[HSE06 hybrid DFT] TaRh (Pnma): theoretical band gap = 0.0 eV [expt.: TaRh (phase not stated): band gap = 0 eV (a metal, no gap)]
[r2SCAN meta-GGA] ZnGaAsS (R3m): theoretical band gap = 1.5 eV
[HSE06 hybrid DFT] SrGa4O7 (C2/c), -0.75% [010] uniaxial strain: theoretical band gap = 4.4 eV
[HSE06 hybrid DFT] La2CdO2 (I4/mmm), on the lattice of La2ZnO2: theoretical band gap = 0.0 eV
[N12] Heusler TaNi2Ga: theoretical band gap = 0.0 eV
[DD-PBE0] Sr2SeI2 (P-3m1), lattice fixed to that of Sr2TeI2: theoretical band gap = 4.9 eV
[r2SCAN meta-GGA] LuZr3In2 (P-3m1): theoretical band gap = 0.0 eV
[DD-r2SCANH] SeO2 (Pmc2_1), +3% [010] uniaxial strain, lateral dimensions fixed: theoretical band gap = 6.5 eV
[r2SCAN+SOC] ordered Mg0.75Zn0.25ZrBi (I4mm): theoretical band gap = 0.0 eV
[HSE06 hybrid DFT] ordered Ga0.4Al0.6N (I4/mmm), at 2 GPa: theoretical band gap = 3.5 eV [expt.: Ga0.4Al0.6N (alloy, P63mc): band gap = 5.0 eV (film, 10 K, band-edge photoluminescence peak)]
[LC-ωPBE] zincblende Si0.5Ge0.5, (111)-plane biaxial strain: +1.2%: theoretical band gap = 5.3 eV [expt.: Si0.5Ge0.5 (alloy, amorphous): optical gap = 1.45 eV (film, hydrogenated a-Si,Ge:H, about 50 at.% Ge, glow discharge, Tauc plot)]
[r2SCAN meta-GGA] Cu2SnS3 (Imm2), (001) plane strained biaxially by +2%, remaining dimensions unchanged: theoretical band gap = 0.0 eV
[HSE06 hybrid DFT] pyrochlore Ca2Ta2O7: theoretical band gap = 3.8 eV
[DFT (PBEsol)] SrInAlTeSe3 (Aem2): theoretical band gap = 1.1 eV
[HSE06 hybrid DFT] stannite BeCu2SnSe4: theoretical band gap = 0.7 eV
[HSEsol] ordered In0.5Ga0.5As0.25Sb0.75 (P-4m2): theoretical band gap = 0.4 eV
[r2SCANh] In2Al3As3P2 (Imm2), at 4 GPa: theoretical band gap = 2.0 eV
[HSE06 hybrid DFT] Ca2PtIn (P4/mmm) (remark: doubtful: it relaxed to a cell whose proportions differ from the given one's by over 8%): theoretical band gap = 0.0 eV
[HSE06 hybrid DFT] L12 Au3Ni (Pm-3m): theoretical band gap = 0.0 eV
[GW (G0W0@HSE06)] ordered WSe1.5Te0.5 (P-6m2): theoretical band gap = 1.2 eV
[vdW-DF-cx] ordered BeZn0.5Cd0.5Se2 (Pm): theoretical band gap = 1.7 eV
[r2SCAN+D3(BJ)] Hf2SnS2Se4 (P3m1), +2% [11-20] uniaxial strain: theoretical band gap = 0.6 eV
[r2SCAN meta-GGA] Sc3As2S (P-3m1), (0001)-plane biaxial strain: +2.4%: theoretical band gap = 0.0 eV
[SG4] Ca2PtO4 (Cmmm): theoretical band gap = 1.3 eV
[B1WC] NaLi2BiBr6 (R-3): theoretical band gap = 4.3 eV
[DFT-LDA] O (P4_2/mnm), at 1.5 GPa: theoretical band gap = 0.0 eV
[HSE06 hybrid DFT] KO3Cl phase I: theoretical band gap = 7.5 eV [expt.: band gap = 8.0 eV (reflection and photoemission yield spectra)]
[HSE06 hybrid DFT] Ra2YMoO6 (Fm-3m), +1.5% biaxial strain in the (001) plane, other dimensions held: theoretical band gap = 0.0 eV
[r2SCAN-L] HfRh2Cu (Fm-3m): theoretical band gap = 0.0 eV
[r2SCAN meta-GGA] Ta2WV (P4/mmm): theoretical band gap = 0.0 eV
[r2SCAN meta-GGA] MgCaS2 (R-3m): theoretical band gap = 3.2 eV
[PBEsol+DMFT] hcp Fe, (11-20)-plane biaxial strain: -1.5%: theoretical band gap = 0.0 eV [expt.: unstrained Fe (Im-3m): band gap = 0 eV (a metal, no gap)]